DFT results

MN12-SX predicts that GeO$_2$ (germanium dioxide) [I-4m2] has a calculated minimum direct band gap of 5.633 eV. As measured, GeO2 (rutile, P42/mnm) has a band gap of 4.6 eV (single crystal, spectroscopic ellipsometry).
GGA-PBEsol gives LaEr$_2$In [P4/mmm] (remark: doubtful: the run may have ended in a false, metastable or unconverged electronic or spin state) a cell volume per atom of 29.9 A^3/atom.
LDA gives ZrOHI [R-3m] (at 2 GPa) a cell volume per atom of 14.6 A^3/atom.
HSE predicts that BaNi3 [R-3m] has an average band velocity magnitude at E$_F$ of 4.573 10⁵ m/s.
evGW0@r²SCAN gives GaO (gallium monoxide) [Immm] (at 8 GPa) a calculated minimum direct band gap of 4.397 eV.
HSE gives MoNb$_2$N$_3$ [P6$_3$/mmc] a density of states within about 0.4 eV of the Fermi energy of 0.304 states/eV per atom.
GGA-PBEsol predicts that IrAl$_3$ [P-3m1] (remark: doubtful) has an average band velocity magnitude at E$_F$ of 5.588 10⁵ m/s.
WC gives Sr$_2$Mg$_2$SeS$_3$ [Pmm2] a calculated bandgap of 2.05 eV.
HSE predicts that SrAuAs [P6$_3$/mmc] has a cell volume per atom of 24.7 A^3/atom.
optB88-vdW predicts that Ta5Ti3C4 [Cm] has a density of states within about 0.4 eV of the Fermi energy of 0.659 states/eV per atom.
r²SCAN predicts that Ti$_2$NbGa [Fm-3m] has a density of states within about 0.2 eV of the Fermi energy of 0.766 states/eV per atom, an average band velocity magnitude at E$_F$ of 4.065 10⁵ m/s, a free-carrier plasma energy averaged over all directions of 4.651 eV and a product of resistivity and electron mean free path, averaged over directions of 9.701 10⁻¹⁶ Ω m².
r²SCAN gives AuBiO$_2$ [C2/m] a heat of formation of -0.78 eV per atom.
revPBE0 predicts that Hg$_2$Zn$_3$S$_3$Te$_2$ [R3m] has a calculated bandgap of 0.60 eV.
HSE predicts that CoNi$_3$Ag$_2$ [P2/m] (remark: doubtful: the cell isn't fully relaxed) has a density of states within about 0.2 eV of the Fermi energy of 0.289 states/eV per atom, an electron spin polarization in an energy window around E$_F$ of -23.06 % and a largest on-site spin moment of 2.016 Bohr magnetons.
HSE gives YAgS$_2$ [P-42$_1$m] a cell volume per atom of 21.9 A^3/atom.
vdW-DF3-opt2 gives VPd3 [P4/mmm] a density of states within about 0.4 eV of the Fermi energy of 1.006 states/eV per atom.
GGA-PBEsol gives wurtz-stannite MnCu$_2$SiS$_4$ a cell volume per atom of 17.8 A^3/atom.
LDA predicts that Mg$_3$Zr$_2$ [R-3m] has a cell volume per atom of 21.8 A^3/atom.
MACE-MPA-0 (machine-learned potential) gives LaAg$_4$In [F-43m] a longitudinal sound velocity v$_l$ (polycrystalline) of 3.386 km/s, a v$_t$ (polycrystal) of 1.620 km/s and a Debye characteristic temperature from elastic data of 195.0 K.
HSE predicts that InAl$_4$P$_3$As$_2$ [R3m] has a calculated minimum direct band gap of 2.626 eV.
r²SCAN+SOC gives Ti3In2Al [P4/mmm] a heat of formation of -0.32 eV per atom.
r²SCAN predicts that MgYScCo$_2$ [I-4m2] has a density of states within about 0.2 eV of the Fermi energy of 0.548 states/eV per atom.
GGA-PBEsol predicts that Sc$_2$SiGeO$_7$ [Cm] (-2.25% biaxial strain in the (001) plane, other dimensions held) has a static dielectric constant of 11.2.
GGA-PBEsol gives Cu$_2$CoBr$_4$ [I-42m] a direction-averaged hole mass m$_h$ (harmonic mean) of 1.320 m_0, a G$_{Hill}$ of 11.83 GPa, a Young's modulus E in the Hill approximation of 30.64 GPa, a C$_{11}$ of 34.14 GPa, a C$_{12}$ of 19.33 GPa and a C$_{13}$ of 20.97 GPa.